Compound & Symmetry & Case & Method & Result & experimental value \\
\hline
CaRh2Si2 & I4/mmm & - & PET-OMAD-S (machine-learned potential) & shear modulus (Hill average) 71.88 GPa; Young's modulus (Hill average) 180.9 GPa; elastic constant C11 221.6 GPa; elastic constant C12 95.45 GPa; elastic constant C13 78.21 GPa; elastic constant C33 182.9 GPa & - \\
Mg2Si & Fm-3m & +1.5% uniaxial strain along [001] & GGA-PBEsol & shear modulus (Hill average) 43.52 GPa; Young's modulus (Hill average) 102.8 GPa; energy relative to the unstrained cell 1.375 meV/atom; uniaxial stress, positive in tension 1.630 GPa; Poisson's ratio (Hill average) 0.182; longitudinal speed of sound in a polycrystal 7.484 km/s & unstrained Mg2Si (Fm-3m): shear modulus 47.6 GPa (single crystal, isotropic average of measured single-crystal elastic constants), Poisson's ratio 0.18; unstrained Mg2Si (antifluorite, Fm-3m): Young's modulus 120 GPa \\
trigonal B$_{2}$NP & P3m1 & - & GGA-PBEsol & shear modulus (Hill average) 191.3 GPa; Young's modulus (Hill average) 446.0 GPa; elastic constant C11 461.8 GPa; elastic constant C12 91.23 GPa; elastic constant C13 62.37 GPa; elastic constant C33 664.9 GPa & - \\
trigonal Al$_{2}$GaNP$_{2}$ & P3m1 & - & GGA-PBEsol & shear modulus (Hill average) 51.83 GPa; Young's modulus (Hill average) 133.2 GPa; elastic constant C11 172.5 GPa; elastic constant C12 65.00 GPa; elastic constant C13 56.89 GPa; elastic constant C33 231.8 GPa & - \\
L12 Pd$_{3}$Sn & - & constrained to the Pd$_{3}$Pb lattice & PET-OMAD-S (machine-learned potential) & shear modulus (Hill average) 49.05 GPa; Young's modulus (Hill average) 129.8 GPa; elastic constant C11 177.8 GPa; elastic constant C12 94.42 GPa; elastic constant C44 54.67 GPa; Poisson's ratio (Hill average) 0.323 & - \\
cubic Pb$_{3}$S$_{4}$Sc & Pm$\bar{3}$m & - & GGA-PBEsol & shear modulus (Hill average) 27.77 GPa; Young's modulus (Hill average) 73.04 GPa; highest zone-centre vibration of the computed cell 186.7 cm⁻¹; Poisson's ratio (Hill average) 0.315; longitudinal speed of sound in a polycrystal 3.854 km/s; transverse speed of sound in a polycrystal 2.003 km/s & - \\
cubic CuLi$_{2}$Pb & F$\bar{4}$3m & - & PET-OMat-S (machine-learned potential) & shear modulus (Hill average) 24.28 GPa; Young's modulus (Hill average) 61.70 GPa; elastic constant C11 58.94 GPa; elastic constant C12 37.77 GPa; elastic constant C44 41.89 GPa; Poisson's ratio (Hill average) 0.271 & - \\
defect chalcopyrite HgIn$_{2}$Te$_{4}$ & I$\bar{4}$ & - & PET-OMAD-S (machine-learned potential) & shear modulus (Hill average) 13.86 GPa; Young's modulus (Hill average) 34.60 GPa; elastic constant C11 32.02 GPa; elastic constant C12 14.89 GPa; elastic constant C13 18.84 GPa; elastic constant C33 39.75 GPa & - \\
pyrite-type As$_{2}$Pt & - & - & PET-OMAD-S (machine-learned potential) & shear modulus (Hill average) 76.95 GPa; Young's modulus (Hill average) 195.7 GPa; elastic constant C11 274.5 GPa; elastic constant C12 76.67 GPa; elastic constant C44 65.00 GPa; Poisson's ratio (Hill average) 0.271 & - \\
rock salt FNa & Fm$\bar{3}$m & - & GGA-PBEsol & shear modulus (Hill average) 32.20 GPa; Young's modulus (Hill average) 79.52 GPa; elastic constant C11 105.8 GPa; elastic constant C12 22.10 GPa; elastic constant C44 26.98 GPa; highest zone-centre vibration of the computed cell 285.1 cm⁻¹ & shear modulus 31 GPa (cubic, polycrystal, 293 K), Young's modulus 77 GPa (polycrystal, 298 K), C11 97 GPa, C12 24.2 GPa (cubic, single crystal, 298 K), C44 28.1 GPa (cubic, single crystal, 298 K) \\
rutile F$_{2}$Mg & P4$_{2}$/mnm & - & GGA-PBEsol & shear modulus (Hill average) 51.74 GPa; Young's modulus (Hill average) 132.7 GPa; elastic constant C11 136.9 GPa; elastic constant C12 92.01 GPa; elastic constant C13 64.34 GPa; elastic constant C33 201.0 GPa & shear modulus 54.7 GPa (298 K, ultrasonic pulse superposition), Young's modulus 115 GPa, C11 138 GPa (single crystal), C12 89.5 GPa (sellaite, single crystal), C13 64.17 GPa (single crystal, 300 K), C33 199 GPa (tetragonal, single crystal, 298 K) \\
2H-AlN & - & under an applied pressure of 5 GPa & GGA-PBEsol & shear modulus (Hill average) 120.0 GPa; Young's modulus (Hill average) 304.9 GPa; elastic constant C11 401.7 GPa; elastic constant C12 158.4 GPa; elastic constant C13 126.8 GPa & AlN (P63mc) at ambient pressure: shear modulus 126 GPa (ceramic, hot-pressed), Young's modulus 320 GPa (ceramic, hot isostatically pressed), C12 148.5 GPa (single crystal, 300 K); AlN (hexagonal, P63mc) at ambient pressure: C11 390 GPa (single crystal, extracted by fitting measured SAW data, surface acoustic wave velocities); AlN (wurtzite, P63mc) at ambient pressure: C13 99 GPa (298 K) \\
cubic Mo$_{2}$TaW & Fm$\bar{3}$m & - & PET-OMAD-S (machine-learned potential) & shear modulus (Hill average) 93.85 GPa; Young's modulus (Hill average) 250.5 GPa; elastic constant C11 412.8 GPa; elastic constant C12 172.6 GPa; elastic constant C44 79.52 GPa; Poisson's ratio (Hill average) 0.335 & - \\
hexagonal MoN$_{4}$Nb$_{3}$ & P$\bar{6}$m2 & - & SevenNet-0 (machine-learned potential) & shear modulus (Hill average) 67.00 GPa; Young's modulus (Hill average) 186.0 GPa; elastic constant C11 333.4 GPa; elastic constant C12 233.3 GPa; elastic constant C13 248.4 GPa; elastic constant C33 387.2 GPa & - \\
B3 BeTe & - & under an applied pressure of 6 GPa & GGA-PBEsol & shear modulus (Hill average) 44.66 GPa; Young's modulus (Hill average) 113.7 GPa; elastic constant C11 124.9 GPa; elastic constant C12 62.34 GPa; elastic constant C44 56.69 GPa & BeTe (F-43m): C11 89 GPa (film, Raman frequencies of folded acoustic phonons) \\
CaGaSiH & P3m1 & +3% biaxial strain in the (0001) plane & GGA-PBEsol & shear modulus (Hill average) 39.56 GPa; Young's modulus (Hill average) 92.85 GPa; elastic constant C11 130.7 GPa; elastic constant C12 31.43 GPa; elastic constant C13 19.44 GPa; elastic constant C33 59.15 GPa & - \\
cubic double perovskite AgBr$_{6}$Cs$_{2}$In & - & - & WC & shear modulus (Hill average) 11.56 GPa; Young's modulus (Hill average) 30.61 GPa; elastic constant C11 51.06 GPa; elastic constant C12 18.03 GPa; elastic constant C44 9.07 GPa; Poisson's ratio (Hill average) 0.324 & - \\
Ga2AlNAs2 & I-4m2 & - & PET-OMAD-S+D3(BJ) (machine-learned potential) & shear modulus (Hill average) 42.54 GPa; Young's modulus (Hill average) 111.0 GPa; elastic constant C11 158.4 GPa; elastic constant C12 49.19 GPa; elastic constant C13 77.56 GPa; elastic constant C33 127.4 GPa & - \\
tetragonal La$_{2}$PTe & P4/mmm & - & GGA-PBEsol & shear modulus (Hill average) 38.06 GPa; Young's modulus (Hill average) 96.91 GPa; highest zone-centre vibration of the computed cell 201.1 cm⁻¹; energy of mixing from LaTe and LaP in the Fm-3m structure 42.70 meV/atom; Poisson's ratio (Hill average) 0.273; longitudinal speed of sound in a polycrystal 4.470 km/s & - \\
tetragonal AlIn$_{2}$Sb$_{3}$ & I$\bar{4}$m2 & - & PET-OMAD-S (machine-learned potential) & shear modulus (Hill average) 23.19 GPa; Young's modulus (Hill average) 59.52 GPa; elastic constant C11 80.97 GPa; elastic constant C12 21.13 GPa; elastic constant C13 35.85 GPa; elastic constant C33 64.35 GPa & - \\
SnSi3 & P3m1 & -0.8% biaxial strain in the (0001) plane & GGA-PBEsol & shear modulus (Hill average) 40.75 GPa; Young's modulus (Hill average) 104.1 GPa; elastic constant C11 132.9 GPa; elastic constant C12 58.90 GPa; elastic constant C13 36.14 GPa; elastic constant C33 171.9 GPa & - \\
double perovskite Cs$_{2}$F$_{6}$InNa & - & - & PET-OMAD-S (machine-learned potential) & shear modulus (Hill average) 20.26 GPa; Young's modulus (Hill average) 51.42 GPa; elastic constant C11 62.26 GPa; elastic constant C12 24.55 GPa; elastic constant C44 21.25 GPa; Poisson's ratio (Hill average) 0.269 & - \\
α-CsCl & Pm-3m & at 6 GPa & DFT-LDA & shear modulus (Hill average) 25.45 GPa; Young's modulus (Hill average) 65.78 GPa; elastic constant C11 75.08 GPa; elastic constant C12 41.73 GPa; elastic constant C44 33.78 GPa & CsCl (CsCl structure, Pm-3m) at ambient pressure: C12 8.9 GPa (298 K, adiabatic); CsCl (CsCl type, Pm-3m) at ambient pressure: C44 8.04 GPa (single crystal, 298 K, adiabatic); CsCl (Pm-3m) at ambient pressure: shear modulus 10.1 GPa (298 K, Hill average of single-crystal elastic constants, ultrasonic), Young's modulus 25 GPa; CsCl (cesium chloride, Pm-3m) at ambient pressure: C11 36.4 GPa \\
rock-salt RbCl & Fm-3m & - & DFT-LDA & shear modulus (Hill average) 9.78 GPa; Young's modulus (Hill average) 25.56 GPa; elastic constant C11 53.87 GPa; elastic constant C12 5.99 GPa; elastic constant C44 4.83 GPa & shear modulus 7.5 GPa (cubic, polycrystal, 293 K), Young's modulus 19 GPa (polycrystal, 298 K), C11 36.3 GPa (rock salt, single crystal), C12 6.2 GPa (rock salt, single crystal), C44 4.7 GPa (single crystal, 300 K) \\